chalcopyrite copper aluminum telluride by r²SCAN → formation energy -0.43 eV atom⁻¹
V7W (R-3m) by r²SCAN → formation energy -0.02 eV atom⁻¹
cubic cadmium sulphide (F-43m, No. 216) by HSE06+D3 → formation energy -0.74 eV atom⁻¹; vs measured: formation enthalpy = -147.6 kJ/mol (powder, 298 K, oxide melt drop solution calorimetry)
InSe2 (indium selenide) (C2/m, No. 12) by HSE06+D3 → formation energy -0.48 eV atom⁻¹
K3Ca(BO3)2 (C2/m) by r²SCAN → formation energy -2.40 eV atom⁻¹
Mg3Te2Se (Cc) by r2SCAN+rVV10 → formation energy -1.16 eV atom⁻¹
spinel magnesium scandium selenide by r²SCAN → formation energy -1.83 eV atom⁻¹
Hf2CSb (P6_3/mmc, No. 194) by r²SCAN → formation energy -0.83 eV atom⁻¹
cubic perovskite potassium magnesium hydride by r²SCAN → formation energy -0.36 eV atom⁻¹
SrAu2GeSe4 (I222, No. 23) by r²SCAN → formation energy -0.74 eV atom⁻¹
γ-calcium orthogermanate by r²SCAN → formation energy -2.80 eV atom⁻¹
intermetallic Zr6FeGa2 (P-62m, No. 189) by r²SCAN → formation energy -0.35 eV atom⁻¹